Simulation summary

B3PW91 gives AgCuHgGeS₄ (I4̄, no. 82) (in the unit cell of AgCuHgSnS₄) a calculated band gap of 1.23 eV. DFT (PBEsol) gives Ag₄SrPbO₄ (C2, no. 5) a mean distance from Pb to its 4 nearest neighbours of 2.326 Å and a mean distance from Sr to its 4 nearest neighbours of 2.417 Å. r2SCAN meta-GGA gives Mg2Hf2GeO8 (C2) a volume of 11.9 Å³ per atom. r2SCAN meta-GGA gives InGaSSe₂ (Cc, no. 9) a volume of 26.5 Å³ per atom. r²SCAN+rVV10 predicts that Zr2VC3 (I4/mmm) has a volume of 11.7 Å³ per atom. DSH predicts that Te₂Se (P6₃mc, no. 186) (+2% [11̄00] uniaxial strain) has a calculated smallest direct gap of 0.821 eV. r2SCAN meta-GGA predicts that La₃CuN (P4/mmm, no. 123) (remark: doubtful) has a density of states within about 0.2 eV of the Fermi level of 0.803 states/eV per atom. DFT (PBEsol) gives ordered LiMg₀.₅Hg₀.₅F₃ (R3, no. 146) a bulk modulus of 54 GPa. r2SCAN meta-GGA gives SrNiZnAl₂ (I4mm, no. 107) (remark: without LO-TO splitting) a top optical phonon of 289 cm⁻¹. r2SCAN meta-GGA predicts that Rb₂SrPb₂Se₄ (C2/m, no. 12) has a lowest optical phonon at the zone centre (negative if imaginary) of 28.26 cm⁻¹. r2SCAN meta-GGA predicts that V₂Cu₃ (I4/mmm, no. 139) has an energy of formation of 0.10 eV per atom. HSE06 hybrid DFT predicts that AuCu (Pm3̄m, no. 221) has a volume of 14.8 Å³ per atom. In the lab, AuCu (P4/mmm) shows a volume of 14.39 Å³/atom (diffraction). r2SCAN meta-GGA predicts that SrAl₂C₂ (P3̄m1, no. 164) (under biaxial strain of +0.8% in the (0001) plane) has a volume of 14.3 Å³ per atom. DFT (PBEsol) gives CsNaPH (P3m1) (at 2 GPa) a lowest optical phonon at the zone centre (negative if imaginary) of 109.9 cm⁻¹, a mean electronic relative permittivity of 5.102 and a long-wavelength refractive index (mean over directions) of 2.259. AM05 predicts that LiO (P4₂/mnm, no. 136) (under uniaxial strain of +1.6% in the [100] direction, other dimensions fixed) has an energy relative to the unstrained cell of 0.314 meV/atom and a uniaxial stress, positive in tension of 0.633 GPa. DFT-LDA gives HfPdGa (P6̄m2, no. 187) a density of states within about 0.4 eV of the Fermi level of 0.631 states/eV per atom. PBEsol on HSE06 bands+SOC gives Mg3ZnO4 (P3m1) (+1% uniaxial strain along [0001]) an electron mobility at 300 K (mean over directions) of 192.6 cm²/(V s), an electron mobility at 300 K (along the stress) of 158.5 cm²/(V s) and an electron mobility at 300 K (across the stress, on average) of 209.6 cm²/(V s). DFT (PBEsol) gives CdInGaSe₂Te₂ (C2, no. 5) (-1.2% [001] uniaxial strain) (remark: doubtful) a mean electronic relative permittivity of 9.118 and a long-wavelength refractive index (mean over directions) of 3.020. PET-OMAD-S (machine-learned potential) gives In3BP4 (Pmm2) an energy of formation of -0.07 eV per atom. r²SCAN+rVV10 gives VSe₂ (P6₃/mmc, no. 194) (in the unit cell of VS₂) a density of states within about 0.2 eV of the Fermi level of 0.168 states/eV per atom, a spin polarisation near the Fermi level of -12.33 % and a largest spin moment on one atom of 0.975 μB. DFT-LDA predicts that Zr₃ZnN (Pm3̄m, no. 221) has a volume of 16.7 Å³ per atom. PBEsol+D3(BJ) predicts that Rb2SCl6 (Fm-3m) (+1% uniaxial strain along [111]) has a volume of 24.7 Å³ per atom. DFT (PBEsol) gives Ca4H5F3 (P-43m) a static permittivity of 8.8. HSE06 hybrid DFT gives ZnCd₂C₃N₆ (C2/m, no. 12) (under biaxial strain of +1% in the (010) plane) a calculated smallest direct gap of 3.686 eV. HISS gives LaGd2Pb9 (P-3m1) a volume of 29.1 Å³ per atom. DFT (PBEsol) predicts that MgGd3O (Pm-3m) (remark: not the ground state) has a bulk modulus of 68 GPa. r2SCAN meta-GGA gives ZnIn₄P₄S (R3m, no. 160) an energy of formation of -0.46 eV per atom. r²SCAN+rVV10 predicts that TiSn2Se6 (C2/m) (-1% biaxial strain in the (001) plane) has a volume of 24.9 Å³ per atom. mBEEF predicts that Zr2HfN (Immm) (on the lattice of Zr2TiN) has a density of states within about 0.2 eV of the Fermi level of 0.652 states/eV per atom and a mean Fermi velocity of 3.579 10⁵ m/s. HSE06 hybrid DFT gives KCdSb (P6₃/mmc, no. 194) (remark: without LO-TO splitting) a top optical phonon of 168 cm⁻¹. r²SCAN+D3(BJ) gives In₄Se₂S (R3̄m, no. 166) (P = 1.5 GPa) a density of states within about 0.2 eV of the Fermi level of 0.396 states/eV per atom. HSE06 hybrid DFT predicts that BaS2 (Immm) (+2.4% biaxial strain in the (010) plane) has a calculated smallest direct gap of 2.445 eV, an energy relative to the unstrained cell of 5.767 meV/atom and a mean in-plane stress, positive in tension of 1.272 GPa.